Calculated properties

[r2SCAN] ordered Cs0.4Li0.6I (C2/m): net magnetization = 0.00 μ_B/atom
[r2SCAN] Ca3Pt2Cu2Si4 (calcium platinum copper silicide) (Immm): calculated band-gap energy = 0.00 eV
[HSE06] NaBi2TaO6 (R3): ΔEf = -1.87 eV per atom
[r2SCAN] CaMg3Se4 (calcium magnesium selenide) (P3m1): ΔEf = -1.61 eV per atom
[r2SCAN] GdMg3Hg4 intermetallic (Im-3m): largest local moment = 7.29 μB, spontaneous magnetization = 0.50 T, absolute DOS spin polarization at EF = 17 %, energy of the lowest non-ferromagnetic order relative to the ferromagnetic state = 26 meV per magnetic atom
[PBE] copper(II) diselenite (C2/c): largest local moment = 0.52 μB, spontaneous magnetization = 0.00 T, energy of the lowest non-ferromagnetic order relative to the ferromagnetic state = -57 meV per magnetic atom; vs measured: ordered moment = 0.52 μB (monoclinic, single crystal, for Cu, 6 K, single-crystal neutron diffraction)
[DFT (r2SCAN)] ScCrV2O6 (scandium chromium vanadium oxide) (R3), start: r²SCAN: band gap of the r2SCAN starting point for G0W0 = 0.67 eV
[HSE06] Cs3NiO2(O2)2 (P-1): Eg^HSE06 = 2.23 eV
[r2SCAN] CsNi(SeH)Se (P2_1/m): ε_elec from r2SCAN = 5.41
[HSE06] beta1-K2ThF6: calculated band-gap energy = 8.87 eV
[r2SCAN+rVV10 with independent particles and HSE06's gap, where absorption reaches 1 per μm] dicesium oxide (P2_1/c), gap: HSE06, wavelength: 405, thickness: 500 (remark: by direct transitions alone, 0.54 eV above the indirect gap): photon energy at which the absorption coefficient reaches 1 μm⁻¹ = 2.86 eV
[HSE06] magnesium silicon nitride (Pmc2_1): ΔEf = -1.18 eV per atom
[r2SCAN] HfZr2Rh intermetallic (I-42m): net magnetization = 0.07 μ_B/atom
[r2SCAN] Ba2Mg4PtHg3 intermetallic (P4mm): net magnetization = 0.00 μ_B/atom
[r2SCAN] Zr2RhH4 (I4/mcm): cell volume per atom = 9.3 Å^3/atom
[G0W0 with the Bethe-Salpeter equation (from r2SCAN)] calcite-type GaBO3 (R-3c): calculated G0W0+BSE optical gap = 6.76 eV, lowest direct excitonic transition energy from G₀W₀ and the Bethe–Salpeter equation = 6.76 eV, calculated Eb of the optical-gap exciton = 0.51 eV